formula & space group & system & measured & method & remark & result \\
\hline
Nb5S8 & C2/m & - & - & r2SCAN+rVV10 & - & incompressibility 62 GPa \\
Ga2O3 & P63/mmc & - & Ga2O3 (β, C2/m): shear modulus = 88 GPa (298 K, Voigt average of measured single-crystal stiffnesses), Young's modulus = 261 GPa (single crystal, nanomechanical resonators) & r2SCAN & - & shear elastic modulus 85 GPa; Young's modulus 225 GPa \\
monoclinic vanadia & C2/m, no. 12 & - & V2O5 (Pmmn): smallest direct gap = 2.3 eV (powder, diffuse reflectance) & HSE06 & - & calculated lowest direct bandgap 3.29 eV \\
Sc6Ni3Zn2 & I4/mmm & - & - & r2SCAN & - & mean atomic volume 17 Å3/atom \\
rhombohedral CaPaSb2 & R-3m, no. 166 & (10-14) facet & - & r2SCAN & - & ionization potential (IP) 4.0 eV \\
orthorhombic Ni8PdPt3Ir4O32 & Pmm2, no. 25 & - & - & r2SCAN & - & mass per unit volume 8.32 g/cc; decomposition energy (negative if stable) 36 meV per atom; cohesive energy 4.53 eV per atom; DOS at EF 0.32 per eV per atom \\
CaFe2Al8Si2 & Cmcm & - & - & r2SCAN & - & mean atomic volume 15 Å3/atom \\
orthorhombic MnVW6Se16 & Amm2, no. 38 & - & - & r2SCAN+rVV10 & - & mass per unit volume 8.32 g/cc; decomposition energy (negative if stable) 47 meV per atom; cohesive energy 4.86 eV per atom \\
tetragonal CsBaTa2O6F & P4/mmm, no. 123 & - & - & r2SCAN & - & mean atomic volume 16 Å3/atom \\
orthorhombic RbKMgSiTe2Se2 & Cmm2, no. 35 & - & - & r2SCAN+rVV10 & - & formation energy -1.0 eV per atom \\
monoclinic terbium orthophosphate & P2_1/c, no. 14 & - & - & G₀W₀@r2SCAN & 4f levels left out & one-shot GW band gap 9.28 eV \\
orthorhombic Ca3CdO4 & Cmmm, no. 65 & - & - & r2SCAN+rVV10 & - & formation energy -2.8 eV per atom \\
LiCuNi8Co8Ga6O32 & P-4m2 & - & - & r2SCAN & the magnetic order is undecided & magnetization M 0.2 Bohr magnetons per atom \\
rhombohedral ZnSn(BO3)2 & R-3, no. 148 & - & - & r2SCAN+rVV10 & - & incompressibility 176 GPa \\
CrB-type yttrium monosilicide & - & - & formation enthalpy = -135 kJ/mol (298 K) & r2SCAN & - & formation energy -0.9 eV per atom \\
trigonal CaMgW2N4 & P-3m1, no. 164 & - & - & r2SCAN+rVV10 & - & mean atomic volume 10 Å3/atom \\